Computed values

PBEsol predicts that tetragonal MgAg2GeO4 (I-4) has a lowest optical phonon at the zone centre (negative if imaginary) of 26.99 cm⁻¹.
GW (G₀W₀@HSE06) predicts that monoclinic ScInZn2Rh2O8 (C2/m) has a theoretical band gap of 2.93 eV.
PBEsol gives Cd2Hg3Te5 (R3m) a volume of 34.4 Å³ per atom.
LDA predicts that argutite (GeO2) (+4.5% shear deformation between [001] and [110]) has a static dielectric constant of 13.4. In the lab, unstrained GeO2 (P42/mnm) shows a static permittivity of 14.5 (single crystal, in the basal plane, infrared reflectance).
LDA gives CuAu-ordered CuAlSe2 (-1.6% [110] uniaxial strain) (remark: without LO-TO splitting) a highest zone-center phonon frequency of 381 cm⁻¹.
MACE-MPA-0 (machine-learned potential) predicts that orthorhombic manganese osmium silicide Mn2OsSi (Pmmm) (-1.2% isotropic strain within the (100) plane) (remark: without LO-TO splitting) has a highest zone-center phonon frequency of 335 cm⁻¹.
r²SCAN gives monoclinic ordered Zn0.2Cd0.8S0.2Se0.2Te0.6 (Cm) a formation energy of -0.63 eV per atom.
rVV10 predicts that monoclinic H2Pb2Se2BrCl (Cm) has a mean electron effective mass of 0.55 electron masses.
PBEsol gives tetragonal Al2SbBi (P-4m2) a highest zone-centre vibration of the computed cell of 323.9 cm⁻¹.
HSE06 gives hexagonal intermetallic TaRu5 (P-62m) a density of states within about 0.2 eV of the Fermi level of 0.804 states/eV per atom.
rVV10 gives 2H-NbSe2 (+3% shear deformation between [1-100] and [0001]) a density of states within about 0.2 eV of the Fermi level of 1.010 states/eV per atom, an energy relative to the unstrained cell of 0.323 meV/atom and a shear stress of 0.142 GPa.
SevenNet-l3i5 (machine-learned potential) gives tetragonal intermetallic MgPd2Ga (P4/mmm) a shear modulus (Hill average) of 29.05 GPa, a Young's modulus (Hill average) of 81.12 GPa, an elastic constant C11 of 162.7 GPa, an elastic constant C12 of 102.8 GPa, an elastic constant C13 of 120.8 GPa and an elastic constant C33 of 161.5 GPa.